Calculated properties

Cd3ZnS3Se (space group P3m1); LDA; cell volume per atom: 23.7 Å^3/atom
LaY (space group P3m1); MS2; N(E) within ~0.2 eV of EF: 1.540 states/eV per atom
In4Te2SeS (space group P3m1); PET-OMat-S+D3(BJ) (machine-learned potential); lowest zone-center optical phonon frequency (negative if imaginary): 17.14 cm⁻¹
ordered HfSe1.5S0.5, free-standing 2D crystal, -1.6% uniaxial strain along a shortest lattice vector; PBEsol; effective mass of electrons: 0.30 m_e
HfZr2O6 (space group C2), -3% uniaxial strain along [001], other dimensions held; PBE; avg. NN distance rNN: 1.957 Å; minimum distance from O to its nearest neighbors: 1.956 Å; first-shell O bond distance (max.): 1.962 Å
RuP2 (space group Pnnm), on the lattice of RuAs2; PET-MAD-S 1.6 (machine-learned potential); bulk modulus B: 149 GPa
CsCu2Cl3 (space group Cmcm); rev-vdW-DF2; theoretical energy gap: 1.66 eV; vs expt.: CsCu2Cl3 (Cmcm): optical gap = 4.33 eV (film, 90 K, optical absorption)
ZrWO5 (space group Pm), +1% biaxial strain in the (001) plane; rev-vdW-DF2; effective mass of electrons: 0.67 m_e
SrMgS2 (space group R-3m), +2% uniaxial strain along [11-20]; PBE; lowest zone-center optical phonon frequency (negative if imaginary): 120.1 cm⁻¹
CaPbTi2O6 (space group P4/mmm); PBEsol; cell volume per atom: 11.7 Å^3/atom
AlGa3P3As (space group Cm); MACE-MPA-0 (machine-learned potential); cell volume per atom: 21.5 Å^3/atom
NbWTe4, free-standing 2D crystal; PBE; work function Φ: 4.96 eV
W2MoGe3Si3 (space group Cm), -0.75% uniaxial strain along [001]; PBE; N(E) within ~0.2 eV of EF: 0.148 states/eV per atom; total energy per atom referenced to zero strain: 1.018 meV per atom; uniaxial normal stress (compression negative): -3.030 GPa
Ta2W3N5 (space group P-6m2), on the lattice of V2W3N5; PBE; N(E) within ~0.2 eV of EF: 0.316 states/eV per atom
ordered Sn0.5Si0.5O2 (space group C222_1); PBEsol (remark: doubtful: it includes the strain energy of another functional's geometry); formation energy: -2.12 eV atom⁻¹
Co2NiCu2 (space group Imm2); MACE-MPA-0 (machine-learned potential); shear modulus (VRH average): 81.59 GPa; Hill-averaged Young's modulus: 211.7 GPa
GeInSbTe4, free-standing 2D crystal, on the lattice of GeBiSbTe4; PBEsol (remark: doubtful); ionization potential (IP): 5.24 eV
Sn3WS4Se4, free-standing 2D crystal; PBE; N(E) within ~0.2 eV of EF: 0.316 states/eV per atom
Mg2ZnO3 (space group P-3m1), +1.2% biaxial strain in the (0001) plane; r2SCAN; cell volume per atom: 9.6 Å^3/atom
HfPt3Si4 (space group Pm), +0.8% uniaxial strain along [100]; PET-MAD-S 1.6 (machine-learned potential); total energy per atom referenced to zero strain: 0.514 meV per atom; uniaxial normal stress (compression negative): 1.273 GPa
ordered Ge0.125Si0.875 (space group Amm2), -0.5% uniaxial strain along [001]; PBEsol; unit-cell parameter a: 3.877 Å; lattice constant b: 7.746 Å; lattice parameter c: 10.87 Å; ρ: 2.740 g/cc; avg. NN distance rNN: 2.358 Å; minimum distance from Ge to its nearest neighbors: 2.386 Å
PdCo2 (space group P-3m1); PBE; formation energy: 0.08 eV atom⁻¹
PbSiS3 (space group R3c), -2% uniaxial strain along [0001]; GW (G₀W₀@PBEsol); theoretical minimum direct band gap: 2.270 eV
rhombohedral Sb (space group R-3m); PBE+D3; cell volume per atom: 31.1 Å^3/atom; vs expt.: volume = 29.96 Å³/atom (4 K, diffraction)